PW91 predicts that a sheet of Ni2AsI has a net magnetic moment of 0.2 μB per atom.

GGA-PBEsol predicts that NiVAs2 [Pmn21] (uniaxial [100] strain of +0.8%) has a net magnetic moment of 0.2 μB per atom.

r2SCAN meta-GGA gives cubic spinel CdCr2O4 a net magnetic moment of 0.9 μB per atom.

PBE+U predicts that Na2MgNiF7 [Imma] has a net magnetic moment of 0.0 μB per atom.

GGA-PBE predicts that Be7Nb3Ni4 [Cmcm] has a net magnetic moment of 0.0 μB per atom.

GGA-PBEsol predicts that MnFeAlSb [P21] has a net magnetic moment of 0.9 μB per atom.

TPSS gives FeRh2Pd [P4mm] (with the lattice vectors of FeCo2Pd) a net magnetic moment of 0.6 μB per atom.

rev-vdW-DF2 predicts that FeCl2 [C2/m] (-1.5% biaxial strain parallel to (001)) (remark: not the ground state) has a net magnetic moment of 0.0 μB per atom. In the lab, unstrained FeCl2 (R-3m) shows a saturation moment per atom of 1.467 μB (single crystal, in a saturating field, 4.2 K, saturation magnetisation above the metamagnetic transition).

GGA-PBEsol predicts that PbRuO2S [P4/mmm] (remark: doubtful) has a net magnetic moment of 0.0 μB per atom.

DFT-LDA predicts that rhombohedral BiFeO3 [R3c] (+2.25% biaxial strain in the (0001) plane) has a net magnetic moment of 0.0 μB per atom. In the lab, BiFeO3 (perovskite) shows a saturation moment per atom of 0.01 μB (in a saturating field, 5 K, weak ferromagnetism of canted antiferromagnet, epitaxial film, SQUID magnetometry).

GGA-PBEsol gives CrNbN2 [R-3m] (P = 10 GPa) a net magnetic moment of 0.4 μB per atom.

r2SCAN meta-GGA gives NiNb2O6 [P-1] a net magnetic moment of 0.2 μB per atom.

optB88-vdW gives Fe2MnPt3Ni2 [Pmmm] a net magnetic moment of 1.4 μB per atom.

GGA-PBEsol gives CrTiCN [R3m] (+2% biaxial strain parallel to (0001)) (remark: not the ground state) a net magnetic moment of 0.5 μB per atom.

GGA-PBEsol gives Co4GeSi [Pmc21] (spins ferromagnetic) a net magnetic moment of 0.2 μB per atom.

PBE+U gives K2NaCr3F12 [R-3m] a net magnetic moment of 0.2 μB per atom.

WC gives TiPtAl2 [Fm-3m] (+1% uniaxial strain along [110]) a net magnetic moment of 0.5 μB per atom.

GGA-PBEsol gives L12 Fe3Ga (uniaxial [001] strain of +3%) a net magnetic moment of 1.7 μB per atom.

GGA-PBE gives Fe2Co3Ag3 [P4mm] (uniaxial [001] strain of +0.75%) a net magnetic moment of 1.3 μB per atom.

PBE+U predicts that SbNi3F12 [Im-3m] has a net magnetic moment of 0.3 μB per atom.

PBEsol+U predicts that MnNiTi2O6 [R3] (shear strain of +2.25% between the [11-20] and [0001] directions) has a net magnetic moment of 0.3 μB per atom.

GGA-PBE predicts that CuMnP [P-62m] has a net magnetic moment of 0.6 μB per atom.

GGA-PBEsol predicts that SrVBi2 [I4/mmm] (-1% biaxial strain parallel to (001)) has a net magnetic moment of 0.7 μB per atom.

GGA-PBE gives L12 PtNi3 [Pm-3m] a net magnetic moment of 0.6 μB per atom. As measured, PtNi3 (Pm-3m) has a saturation moment per atom of 0.38 μB (Cu3Au type (L1_2), ordered, annealed, ordered; extrapolated to 0 K).